DFT results

[LDA] MoReSe4 [P-6m2]: net magnetic moment μ = 0.00 μ_B/atom
[r²SCAN+rVV10] CoPd7 [Fm-3m], at the lattice parameters of CoFe7: net magnetic moment μ = 0.52 μ_B/atom
[TM] CrAs2Se6 [R3]: net magnetic moment μ = 0.23 μ_B/atom
[HSE06] KMnVF6 [P312], -3% biaxial strain in the (0001) plane, other dimensions held: net magnetic moment μ = 0.78 μ_B/atom
[LDA] RuGe [P6/mmm], at the lattice parameters of FeGe: net magnetic moment μ = 0.00 μ_B/atom
[HSE06] La2Rh4FeSb3 [P-4m2]: net magnetic moment μ = 0.28 μ_B/atom
[HSE06] MnCo3 [P-6m2], on the lattice of WCo3: net magnetic moment μ = 2.44 μ_B/atom; vs expt.: unstrained Co0.75Mn0.25 (alloy, Fm-3m): saturation moment per atom = 0.5 μB (magnetisation)
[PBEsol] Fe3B [Pnma], -1% biaxial strain parallel to (010): net magnetic moment μ = 1.20 μ_B/atom
[PBEsol] C15 EuRh2: net magnetic moment μ = 2.11 μ_B/atom
[LMBJ] Ca2OsBiO6 [R-3], -1% biaxial strain parallel to (0001): net magnetic moment μ = 0.30 μ_B/atom
[r2SCAN] Mn2CoPt [P4/mmm]: net magnetic moment μ = 2.30 μ_B/atom
[optB86b-vdW] Mn4CoPtNi4 [P4/m], +1% biaxial strain in the (001) plane (remark: not the ground state): net magnetic moment μ = 1.59 μ_B/atom
[AM05] CsOsF6 [R-3m]: net magnetic moment μ = 0.38 μ_B/atom
[AM05] VTi2Si2C5 [P3m1], +3% biaxial strain parallel to (11-20): net magnetic moment μ = 0.05 μ_B/atom
[r²SCAN+D3(BJ)] Cs4IrS4 [C2/m], +3% uniaxial strain along [100], other dimensions held (remark: not the ground state): net magnetic moment μ = 0.33 μ_B/atom
[r2SCAN] CsIrF6 [R-3m], +1.5% strain along the [0001] axis, no transverse cell relaxation: net magnetic moment μ = 0.25 μ_B/atom